Simulation summary

DFT-HSE06 gives WV$_{3}$N$_{4}$ in Cmm2, orthorhombic a formation energy from the elements of -1.08 eV atom⁻¹.

DFT-PBEsol gives Cd2Zr2Zn in I4/mmm a bulk resistivity at room temperature of 24.0 micro-ohm cm.

CHGNet 0.3.0+D3(BJ) (machine-learned potential) predicts that chalcopyrite CuGaSe2 in I-42d (+0.8% uniaxial strain along [100]) (remark: without LO-TO splitting) has a highest optical phonon frequency at Γ of 206 cm^-1. In the lab, unstrained CuGaSe2 (I-42d) shows a highest zone-centre phonon of 257 cm⁻¹ (polarised infrared reflectivity).

DFT (LDA) gives Cu$_{3}$AgIn in Cm, monoclinic (10 GPa) a volume of 13.2 Å³ per atom.

MACE-MPA-0 (machine-learned potential) gives Mg$_{2}$NiO$_{3}$ in Immm, orthorhombic (-1% [100] uniaxial strain) a volume of 9.6 Å³ per atom.

DFT-r2SCAN predicts that WRu$_{3}$Si$_{4}$ in R3, rhombohedral (shear strain of +0.75% between the [11$\bar{2}$0] and [1$\bar{1}$00] directions) has a density of states within about 0.2 eV of the Fermi energy of 0.533 states/eV per atom, an energy relative to the unstrained structure of 0.292 meV/atom and a stress in shear of 0.925 GPa.

DFT-PBEsol predicts that NaBiTe2 in R3m has a computed smallest valence-to-conduction band gap at the same k-point of 1.334 eV.

DFT-r2SCAN predicts that monoclinic K2NaSc3Se6 in Cm, no. 8 has a computed E$_{gap}$ of 1.78 eV.

PET-OMat-S (machine-learned potential) gives Sc$_{2}$ZrPdPt$_{2}$ in C2/c, monoclinic a Debye temperature (elastic) of 258.1 K.

DFT-r2SCAN predicts that BiSbNb$_{2}$O$_{8}$ in I$\bar{4}$, tetragonal has a density of 6.838 g/cm3, an average distance from each atom to its closest neighbor of 1.963 Å, a lattice parameter a of 5.283 Å, a unit-cell parameter c of 11.22 Å, an average bond length from Bi to its 8 closest atoms of 2.435 Å and an average bond length from Sb to its 8 closest atoms of 2.401 Å.

DFT-HSE06 predicts that AuLi in P213 has a density of states within about 0.2 eV of the Fermi energy of 0.213 states/eV per atom.

DFT-PBEsol gives Zn$_{2}$AlGa$_{3}$O$_{8}$ in R$\bar{3}$m, rhombohedral a lowest q = 0 optical phonon frequency ν$_{opt}$ (minus sign if imaginary) of 127.6 cm^-1, a mean electronic dielectric constant ε$_{∞}$ of 4.046, a n$_{avg}$ (long-wavelength limit, mean over directions) of 2.011 and a n$_{e}$ − n$_{o}$ of -0.021.

DFT-PBEsol predicts that Hf$_{2}$CP in P6$_{3}$/mmc, hexagonal has a volume of 14.8 Å³ per atom.

DFT-HSE06 gives Pb$_{3}$CdSnS$_{5}$ in R3m, rhombohedral (-1% [0001] uniaxial strain) a computed E$_{gap}$ of 0.74 eV.

r2SCAN+D3(BJ) predicts that Al4Te3SeAt4 in P1 (at 1 GPa) has a lowest q = 0 optical phonon frequency ν$_{opt}$ (minus sign if imaginary) of 26.35 cm^-1.

DFT-HSE06 gives AgCu2Bi in Pmmn a formation energy from the elements of 0.10 eV atom⁻¹.

MS0 predicts that α-VIr has a volume of 13.4 Å³ per atom. When it is measured, the volume is 13.67 Å³/atom (diffraction).

SevenNet-l3i5 (machine-learned potential) predicts that TaWRu4Pt2 in I4/mmm has a formation energy from the elements of -0.26 eV atom⁻¹.

DFT-HSE06 predicts that PtS in P4$_{2}$/mmc, tetragonal (-1.5% uniaxial deformation along [100], cell otherwise fixed) has a computed smallest valence-to-conduction band gap at the same k-point of 1.801 eV, an energy relative to the unstrained structure of 2.932 meV/atom and an axial stress under uniaxial loading (tensile positive) of -3.396 GPa. Measurements on unstrained PtS (P42/mmc) find a band gap of 0.64 eV (thermal gap).

vdW-DF-C09 predicts that NaAg$_{4}$Br$_{5}$ in I4/mmm, tetragonal (+1.6% biaxial strain parallel to (001), zero out-of-plane strain) has a computed smallest valence-to-conduction band gap at the same k-point of 2.197 eV.

DFT (LDA) gives SnGe$_{2}$SiS$_{8}$ in P$\bar{4}$, tetragonal (remark: doubtful: it includes the strain energy of another functional's geometry) a formation energy from the elements of -0.48 eV atom⁻¹.

rev-vdW-DF2 gives TlSrFCl2 in P21/m an average electron effective mass of 0.73 mₑ.

GW (G0W0@HSE06) predicts that Ga$_{2}$AlInAs$_{3}$Sb in Cm, monoclinic ((100) biaxial strain, ε = +1%) has a computed smallest valence-to-conduction band gap at the same k-point of 1.019 eV.

GFN1-xTB (tight binding) predicts that Si$_{4}$GeSn$_{3}$ in P2, monoclinic (-1.2% [001] uniaxial strain) (remark: without LO-TO splitting) has a highest optical phonon frequency at Γ of 457 cm^-1.